Zn3CoTe5 [P6_3/mmc, #194] / r²SCAN+rVV10 / average volume per atom: 26 A^3/atom
Mo2SiO5 [C2] / r²SCAN / average volume per atom: 12 A^3/atom
NaInSb [P-3m1, #164], start: HSE06 / G0W0 from HSE06 with spin-orbit coupling / classification margin from one-shot GW: 0.06 eV / E_inv (G0W0, negative for inverted bands): -0.06 eV / lasting inversion energy from one-shot GW: -0.06 eV
Au2VSb [I4/mcm, #140] / r²SCAN+rVV10 / average volume per atom: 19 A^3/atom
NiHf2O5 [P2_1/c, #14] / r²SCAN+U / calculated electronic band gap: 3.7 eV
SrTiO [C2/m, #12] / r²SCAN / calculated electronic band gap: 0.0 eV
Mn2Rh2S5 [C2/c] / r²SCAN+rVV10 / calculated density: 4.94 g/cc / ΔE vs. competing phases: 46 meV/atom / E_coh per atom: 4.58 eV atom⁻¹
Nb3C3Sb [P4mm, #99] / r²SCAN / ΔHf: 0.1 eV atom⁻¹
CaCdSe2 [R-3m, #166] / r²SCAN / magnetic moment: 0.0 μB per atom
CrB2 [R-3m, #166] / r²SCAN / G-modulus: 210 GPa / Young's modulus: 486 GPa [experiment: CrB2 (P6/mmm): shear modulus = 175 GPa (single crystal, 300 K, rectangular parallelepiped resonance), Young's modulus = 540 GPa]
cubic Lu2Ge2O7, (211) face / r²SCAN / surface energy: 2.2 J m-2
Ca3MgSn2 [Pmn21], no spin / r²SCAN / calculated density: 3.57 g/cc / E_coh per atom: 3.10 eV atom⁻¹
NaFeO3 [C2/m, #12] / the RPA on the volume (on r²SCAN's orbitals) / volume in the random-phase approximation: 11.27 A^3/atom
SrMn2Co2Ge3 [P4mm, #99], (102) face / r²SCAN / surface energy: 0.7 J m-2
Ca2Mg3CdNiS7 [P1, #1] / r²SCAN / spin-spiral stabilization energy relative to the most stable collinear configuration: 0.0 meV per magnetic atom / portion of the energy cost of twisting the magnetic order offset by frustrated couplings: 15 % / departure from collinearity between the closest mutually rotated neighbouring moments in the spiral: 0.00 degrees / spin-spiral twist rate q: 0 ° per nm
Ca3LaCo4N4 [P-42m] / r²SCAN / calculated density: 4.97 g/cc / ΔE vs. competing phases: 49 meV/atom / E_coh per atom: 4.76 eV atom⁻¹ / total density of states (TDOS) at EF: 0.40 per eV per atom
Al(NO3)3 [P-3c1] / r²SCAN / magnetic moment: 0.0 μB per atom
La5Mn3N8 [P4/mmm, #123] / r²SCAN / average volume per atom: 15 A^3/atom
Cs2BiCu3F11 [Cm, #8] / HSE / ΔHf: -2.2 eV atom⁻¹
TiVAs2 [P-3m1, #164] / r²SCAN / G-modulus: 66 GPa / Young's modulus: 165 GPa
BaCu2S2 [Pnma], (210) surface / r²SCAN / ionization energy: 3.8 eV
Cu4ZrO4 [R-3m, #166] / r²SCAN / maximum local magnetic moment: 0.24 μ_B / μ0M: 0.00 T / abs(P(EF)): 0.00 % / E(lowest non-FM order) − E(FM): -6 meV per magnetic atom
Mg4NiMn3O8 [C222, #21], (011) face / r²SCAN / surface energy: 0.9 J m-2
ZnAu3GaSe4 [P1, #1] / r²SCAN+rVV10 / ΔHf: -0.3 eV atom⁻¹
SrZrO3 [C2/c, #15] / r²SCAN / calculated density: 4.30 g/cc / ΔE vs. competing phases: 237 meV/atom / E_coh per atom: 6.56 eV atom⁻¹ [experiment: SrZrO3 (Pnma): density = 5.48 g/cm³]
Cs3Mn3InAsF9 [C222, #21] / HSE / HSE06-calculated average altermagnetic (AM) splitting of opposite-spin bands: 0.139 eV
CsCl-type RhZn / r²SCAN / average volume per atom: 13 A^3/atom
ScMnB4 [Pbam, #55] / r²SCAN / ΔHf: -0.7 eV atom⁻¹
ZrMo2O7 [C2/c, #15] / r²SCAN+rVV10 / calculated density: 5.51 g/cc / ΔE vs. competing phases: 60 meV/atom / E_coh per atom: 6.37 eV atom⁻¹ / total density of states (TDOS) at EF: 0.24 per eV per atom
Ti3CoB [Pm-3m, #221], double counting: fixed, bands: r2scan, kelvin: 600 / r²SCAN+DMFT at 600 K with a fixed double counting / magnetic-ion share of the DMFT DOS at the gap edge where that share is smaller (0 if gapless or if a wide band sets the gap): 0.00 %
Nb2Te5 [P2/m, #10] / r²SCAN+rVV10 / calculated density: 6.87 g/cc / ΔE vs. competing phases: 50 meV/atom / E_coh per atom: 4.16 eV atom⁻¹ / total density of states (TDOS) at EF: 0.52 per eV per atom
LiMg2Fe3O4(BO3)2 [Pbam, #55], (010) face / r²SCAN+U / ionization energy: 4.9 eV